- CaAgSF [Ibca]: r2SCAN E_f -2.2 eV/atom
- ordered TiTa0.5Nb0.5 [Immm]: r2SCAN+rVV10 E_f 0.1 eV/atom
- Th2COF2 [P2/m]: r2SCAN+rVV10 E_f -3.1 eV/atom
- Li2HfZrSb2 [P-4m2]: r2SCAN+rVV10 E_f -0.5 eV/atom
- AcPd2Al [Pnma]: r2SCAN E_f -0.9 eV/atom
- Li2P2S6 [C2/m]: r2SCAN+D4 E_f -0.7 eV/atom
- Cs3ScICl5 [C2/c]: r2SCAN+rVV10 E_f -2.3 eV/atom
- elpasolite Cs2LiLaCl6: r2SCAN+rVV10 E_f -2.5 eV/atom
- LiCaH3 [I4/mcm]: r2SCAN E_f -0.6 eV/atom
- PtCu3 [Pm-3m]: r2SCAN E_f -0.2 eV/atom [experimental value: formation enthalpy = -43.2 kJ/mol, or -0.112 eV per atom]
- CaYNi4 [F-43m]: PBE E_f -0.3 eV/atom
- UPt2 [I4/mmm]: r2SCAN E_f -1.0 eV/atom